Calculated properties

Cd2ZnCl6 (space group P-3m1, #164), +4.5% uniaxial strain along [11-20] by r2SCAN+D3(BJ) => lattice constant a 3.714 Å, lattice parameter c 17.33 Å, mass density 3.916 g/cm^3, mean distance to the closest neighbouring atom 2.530 Å, shortest Cl–neighbor distance in the first coordination shell 2.400 Å, maximum distance from Cl to its first-shell neighbors 2.649 Å
NaBiHf2O6 (space group Fm-3m, #225) by r2SCAN meta-GGA => lattice constant a 8.143 Å, mass density 8.424 g/cm^3, mean distance to the closest neighbouring atom 2.205 Å
SrBaZr2O6 (space group Amm2, #38) by r2SCAN meta-GGA => lattice constant a 8.350 Å, cell length b 5.905 Å, lattice parameter c 5.910 Å, mass density 5.737 g/cm^3, mean distance to the closest neighbouring atom 2.234 Å
Ru3Pt (space group Pmm2, #25) by DFT (PBEsol) => lattice constant a 2.716 Å, cell length b 4.303 Å, lattice parameter c 4.696 Å, mass density 15.07 g/cm^3, mean distance to the closest neighbouring atom 2.652 Å, shortest Ru–neighbor distance in the first coordination shell 2.643 Å
SnGeN2 (space group Ima2, #46), -1.5% biaxial strain in the (010) plane by DFT (PBE) => lattice constant a 5.622 Å, cell length b 7.883 Å, lattice parameter c 5.077 Å, mass density 6.475 g/cm^3, mean distance to the closest neighbouring atom 1.962 Å, shortest N–neighbor distance in the first coordination shell 1.836 Å
zinc-blende AlP (space group F-43m) by DFT (PBEsol) => lattice constant a 5.469 Å, mass density 2.353 g/cm^3, mean distance to the closest neighbouring atom 2.368 Å, shortest P–neighbor distance in the first coordination shell 2.368 Å, maximum distance from P to its first-shell neighbors 2.368 Å [experiment: a = 5.451 Å (sphalerite, 298 K), density = 2.401 g/cm³ (zincblende)]
VCrMo2N4 (space group P-3m1, #164), -2.4% biaxial strain in the (0001) plane by DFT (PBE) (remark: doubtful) => lattice constant a 2.738 Å, lattice parameter c 11.02 Å, mass density 8.143 g/cm^3, mean distance to the closest neighbouring atom 2.066 Å, shortest N–neighbor distance in the first coordination shell 2.026 Å, maximum distance from N to its first-shell neighbors 2.164 Å
trigonal selenium (space group P3221, #154) by PBE+D3(BJ) => lattice constant a 4.060 Å, lattice parameter c 5.136 Å, mass density 5.367 g/cm^3, mean distance to the closest neighbouring atom 2.445 Å, shortest Se–neighbor distance in the first coordination shell 2.445 Å, maximum distance from Se to its first-shell neighbors 2.445 Å [experiment: a = 4.36 Å (γ, hexagonal), density = 4.79 g/cm³ (metallic, 298 K)]
In4Se3S (space group P3m1, #156), -0.5% uniaxial strain along [1-100] by PBE+D3(BJ) => lattice constant a 3.974 Å, lattice parameter c 16.44 Å, mass density 5.363 g/cm^3, mean distance to the closest neighbouring atom 2.621 Å, shortest S–neighbor distance in the first coordination shell 2.555 Å, maximum distance from S to its first-shell neighbors 2.558 Å
Ca2Bi (space group I4/mmm, #139) by DFT (PBE) => lattice constant a 4.864 Å, lattice parameter c 17.03 Å, mass density 4.766 g/cm^3, mean distance to the closest neighbouring atom 3.275 Å [experiment: a = 4.72, c = 16.54 Å (X-ray diffraction)]
SnSb2Te4 (space group R-3m, #166), -0.8% biaxial strain in the (0001) plane by rev-vdW-DF2 => lattice constant a 4.331 Å, lattice parameter c 41.90 Å, mass density 6.387 g/cm^3, mean distance to the closest neighbouring atom 3.075 Å, shortest Te–neighbor distance in the first coordination shell 3.021 Å, maximum distance from Te to its first-shell neighbors 3.195 Å [experiment: unstrained SnSb2Te4 (R-3m): a = 4.296, c = 41.542 Å (powder X-ray diffraction at room temperature); unstrained SnSb2Te4 (trigonal, R-3m): density = 6.493 g/cm³ (calculated from lattice parameters)]
SnSiO4 (space group I-4, #82), +1% biaxial strain in the (110) plane by DFT (PBEsol) => lattice constant a 5.267 Å, lattice parameter c 7.827 Å, mass density 3.225 g/cm^3, mean distance to the closest neighbouring atom 1.686 Å, shortest O–neighbor distance in the first coordination shell 1.635 Å, maximum distance from O to its first-shell neighbors 1.636 Å
SnSb2S2Te2, sheet by DFT (PBE) => lattice constant a 4.169 Å, mean distance to the closest neighbouring atom 2.894 Å, thickness between the outermost atoms 10.40 Å, shortest Sn–neighbor distance in the first coordination shell 2.938 Å, maximum distance from Sn to its first-shell neighbors 3.288 Å
Bi3SbTe6, sheet, +1% uniaxial strain along a shortest lattice vector by r2SCAN meta-GGA => lattice constant a 4.412 Å, cell length b 7.573 Å, mean distance to the closest neighbouring atom 3.061 Å, thickness between the outermost atoms 7.494 Å, shortest Te–neighbor distance in the first coordination shell 2.943 Å, maximum distance from Te to its first-shell neighbors 3.307 Å
YTe (yttrium monotelluride) (space group P-6m2, #187), +2.25% biaxial strain in the (0001) plane by DFT (PBE) => lattice constant a 4.194 Å, lattice parameter c 3.983 Å, mass density 5.925 g/cm^3, mean distance to the closest neighbouring atom 3.135 Å, shortest Y–neighbor distance in the first coordination shell 3.135 Å, maximum distance from Y to its first-shell neighbors 3.135 Å
trigonal GST-147, +0.5% uniaxial strain along [0001] by rev-vdW-DF2 => lattice constant a 4.304 Å, lattice parameter c 23.74 Å, mass density 6.333 g/cm^3, mean distance to the closest neighbouring atom 3.033 Å, shortest Sb–neighbor distance in the first coordination shell 3.023 Å, maximum distance from Sb to its first-shell neighbors 3.196 Å [experiment: unstrained GeSb4Te7 (hexagonal, P-3m1): a = 4.21, c = 23.65 Å; unstrained GeSb4Te7 (trigonal, P-3m1): density = 6.503 g/cm³ (calculated from lattice parameters)]
Sn2CSi (space group P3m1, #156) by DFT (PBE) => lattice constant a 3.912 Å, lattice parameter c 6.600 Å, mass density 5.270 g/cm^3, mean distance to the closest neighbouring atom 2.328 Å, shortest Si–neighbor distance in the first coordination shell 2.516 Å, maximum distance from Si to its first-shell neighbors 2.630 Å
NaVMo2O8 (space group C2/c, #15) by PBE+U => lattice constant a 9.643 Å, cell length b 11.71 Å, lattice parameter c 5.054 Å, angle between the a and c axes of the conventional cell 90.90 deg
TiCo (space group Pm-3m, #221), at 8 GPa by DFT (PBEsol) => lattice constant a 2.897 Å, mass density 7.294 g/cm^3, mean distance to the closest neighbouring atom 2.509 Å, shortest Ti–neighbor distance in the first coordination shell 2.509 Å, maximum distance from Ti to its first-shell neighbors 2.509 Å, volume change -3.892 % [experiment: TiCo (CsCl type, Pm-3m) at ambient pressure: a = 2.995 Å]
VOF (vanadium(III) oxyfluoride) (space group R-3, #148) by DFT-LDA => lattice constant a 8.904 Å, lattice parameter c 8.042 Å, mass density 4.652 g/cm^3, mean distance to the closest neighbouring atom 1.942 Å, closest interatomic contact involving vanadium 1.935 Å [experiment: VOF (rutile, P42/mnm): density = 4.41 g/cm³ (X-ray density, X-ray cell)]
LiZnC12 (space group P6/mmm, #191), +1.6% biaxial strain in the (11-20) plane by DFT (PBE) => lattice constant a 4.345 Å, lattice parameter c 11.98 Å, mass density 1.852 g/cm^3, mean distance to the closest neighbouring atom 1.705 Å, shortest C–neighbor distance in the first coordination shell 1.433 Å, maximum distance from C to its first-shell neighbors 1.447 Å
chalcopyrite silver indium sulfide (space group I-42d, #122), +3% biaxial strain in the (110) plane by DFT (PBEsol) => lattice constant a 5.799 Å, lattice parameter c 11.67 Å, mass density 4.865 g/cm^3, mean distance to the closest neighbouring atom 2.503 Å, shortest S–neighbor distance in the first coordination shell 2.491 Å, maximum distance from S to its first-shell neighbors 2.539 Å [experiment: unstrained AgInS2 (chalcopyrite, I-42d): a = 5.82, c = 11.17 Å (298 K), density = 5 g/cm³ (low-temperature form)]
TaNbO5 (space group Pm, #6), -1% uniaxial strain along [001] by DFT-LDA => lattice constant a 3.799 Å, cell length b 3.809 Å, lattice parameter c 6.644 Å, mass density 6.311 g/cm^3, maximum distance from O to its first-shell neighbors 2.220 Å, average strain perpendicular to the loading direction 0.526 %
CoPdNiSi6 (space group P3m1, #156) by r2SCAN meta-GGA => lattice constant a 3.826 Å, lattice parameter c 9.701 Å, mass density 5.301 g/cm^3, mean distance to the closest neighbouring atom 2.308 Å